Calculated properties

crystal	space group	case	functional	remark	result	experiment
L12 CrPt3	Pm-3m	-0.75% biaxial strain in the (001) plane	DFT-LDA	-	magnetic moment 0.65 μ_B/atom	unstrained Cr0.25Pt0.75 (Pm-3m): saturation moment per atom 0.63 μB (spontaneous magnetization)
TiV<sub>2</sub>Si<sub>2</sub>	P4/mbm	-	DFT-LDA	-	volume 13.1 Å³ per atom	-
Fe2AlGe	Fm-3m	-	DFT (r2SCAN)	-	magnetic moment 0.09 μ_B/atom	-
hexagonal Sb<sub>2</sub>Te	P-3m1	+2% (0001) biaxial strain	BEEF-vdW	-	near-Fermi-level density of states (DOS, window half-width ≈ 0.2 eV) 0.049 states/eV per atom; strain energy 4.906 meV/atom; ⟨σ<sub>∥</sub>⟩ (tension positive) 1.178 GPa	-
Mn2Fe3	Fmmm	at 12 GPa	PET-OMat-S (machine-learned potential)	without LO-TO splitting	maximum zone-center phonon frequency (no LO-TO splitting) 362 cm⁻¹	-
zirconium monosilicide	F-43m	-	DFT-LDA	-	E − E(Cmcm) 1531 meV/atom	-
TlScF<sub>6</sub>	R-3	uniaxial strain ∥ [0001]: +2.4%	TM	-	volume 14.3 Å³ per atom	-
Ge	P43212	+3% biaxial strain in the (001) plane	LAK	-	theoretical band gap E<sub>g</sub> 0.38 eV	-